Task: estimate the hybrid DFT (HSE06) result for CsKNaP(10-10) surface (space group P-3m1) (film 4.5 angstroms in thickness).
Answer: calculated Eg (direct) 0.335 eV

Task: estimate the hybrid DFT (HSE06) result for the (001) surface of Pb2SeO4F2 (space group C2/c) (8.3 Å film).
Answer: calculated Eg (direct) 5.315 eV

Task: estimate the HISS result for YTlSSe(11-20) surface (space group P63mc) (film 4.0 angstroms in thickness).
Answer: calculated Eg (direct) 3.678 eV

Q: What does DFT (PBEsol) give for ZnMoN2 (space group P63/mmc)?
A: The calculated Eg (direct) is 1.545 eV.

Q: What does hybrid DFT (HSE06) give for MgTeMoO6 (space group P21212)?
A: The calculated Eg (direct) is 4.283 eV and the hole conductivity effective mass (directional harmonic mean) is 3.150 m_e.

Task: estimate the hybrid DFT (HSE06) result for InAl2AsSb2(010) surface (space group Imm2) (film 19.4 angstroms in thickness).
Answer: calculated Eg (direct) 1.638 eV

Task: estimate the MS1 result for CsO3Br (space group R3m).
Answer: calculated Eg (direct) 4.914 eV

Q: What does HSE06@PBE give for the (11-20) surface plane of lanthanum lutetium oxide (LaLuO3) (space group P3m1) (film 5.6 angstroms in thickness)?
A: The calculated Eg (direct) is 4.421 eV.
In the lab, bulk LaLuO3 (perovskite, Pnma) shows an optical gap of 5.6 eV.

Task: estimate the HSE06+D3 result for a 2D form of SnTeS4 (space group P2/m) (layer count 1).
Answer: calculated Eg (direct) 1.680 eV

Task: estimate the DFT (r2SCAN) result for ordered SrSe0.8Te0.2(100) surface (space group I4/m) (film 9.9 angstroms in thickness).
Answer: calculated Eg (direct) 2.810 eV

Q: What does hybrid DFT (HSE06) give for WAlO4 (space group C2/m)?
A: The calculated Eg (direct) is 2.393 eV.

Q: What does HISS give for ordered Cd0.2Zn0.8Se0.4Te0.6 (space group Cm)?
A: The calculated Eg (direct) is 2.112 eV.

Task: estimate the hybrid DFT (HSE06) result for Pb2CdSTe2 (space group P-3m1).
Answer: calculated Eg (direct) 1.244 eV

Task: estimate the hybrid DFT (HSE06) result for SrCa2Te3(001) surface (space group Immm) (film 6.8 angstroms in thickness).
Answer: calculated Eg (direct) 1.494 eV

Task: estimate the DFT (PBEsol) result for a (100) film of MgZn3O4 (about 11 Å thick, with Sn for the outermost Zn).
Answer: calculated Eg (direct) 1.794 eV

Task: estimate the HSE06+D3(BJ) result for a 2D form of aluminum selenide (Al2Se3) (space group P3m1) (layer count 1).
Answer: calculated Eg (direct) 2.665 eV
In experiments on bulk Al2Se3 (wurtzite, P63mc), the band gap is 3.1 eV (298 K).

Task: estimate the WC result for CaBi2F8(101) surface (space group I4/mmm) (film 10.0 angstroms in thickness).
Answer: calculated Eg (direct) 4.434 eV

Task: estimate the hybrid DFT (HSE06) result for In2ZrCl6(001) surface (space group C2/m) (film 17.2 angstroms in thickness).
Answer: calculated Eg (direct) 3.677 eV

Task: estimate the DFT (PBEsol) result for CsRbPtC2 (space group P3m1).
Answer: calculated Eg (direct) 1.184 eV

Q: What does DFT (PBEsol) give for FeAsSe (space group P21/c)?
A: The calculated Eg (direct) is 0.656 eV.
As measured, it has a band gap of 0.6 eV (arsenopyrite type, ceramic, thermal gap, from data at 600-900 K, resistivity versus temperature).

Task: estimate the HISS result for the (100) surface of Rb2TiCl4Br2 (space group I4/mmm) (7.1 Å film).
Answer: calculated Eg (direct) 3.865 eV

Q: What does v2-sregTM give for the (110) surface of Ga2NP (space group Pmc21) (15.2 Å film)?
A: The calculated Eg (direct) is 1.172 eV.

Q: What does hybrid DFT (HSE06) give for InAlTe3 (space group P21/c)?
A: The calculated Eg (direct) is 1.492 eV.

Task: estimate the hybrid DFT (HSE06) result for K3BiO4(110) surface (space group P-1) (film 7.6 angstroms in thickness).
Answer: calculated Eg (direct) 2.820 eV

Q: What does DFT-LDA give for LaAuO (space group R-3m)?
A: The calculated Eg (direct) is 1.353 eV.

Task: estimate the hybrid DFT (HSE06) result for Li3BrI2(100) surface (space group Imm2) (film 10.9 angstroms in thickness).
Answer: calculated Eg (direct) 5.475 eV

Task: estimate the HSEsol+SOC result for the (110) surface of La2AuP2O (space group C2/m) (8.0 Å film).
Answer: calculated Eg (direct) 0.962 eV

Task: estimate the N12-SX result for K2CaSn2S4(010) surface (space group C2/m) (film 6.0 angstroms in thickness).
Answer: calculated Eg (direct) 2.737 eV

Task: estimate the GW (G₀W₀@PBE) result for the (101) surface plane of silver tetraiodomercurate (Ag2HgI4) (space group I-42m) (film 5.7 angstroms in thickness).
Answer: calculated Eg (direct) 4.093 eV
Measurements on Ag2HgI4 (I-4) find a band gap of 2.45 eV (nanostructure, diffuse reflectance).

Q: What does hybrid DFT (HSE06) give for RbCdIrCl6 (space group P312)?
A: The calculated Eg (direct) is 3.878 eV.

Q: What does HISS+SOC give for the (100) surface of RbNa4I5 (space group C2/m) (13.4 Å film)?
A: The calculated Eg (direct) is 4.321 eV.

Task: estimate the hybrid DFT (HSE06) result for Mg3HfTi2N6(010) surface (space group C2/m) (film 13.8 angstroms in thickness).
Answer: calculated Eg (direct) 1.718 eV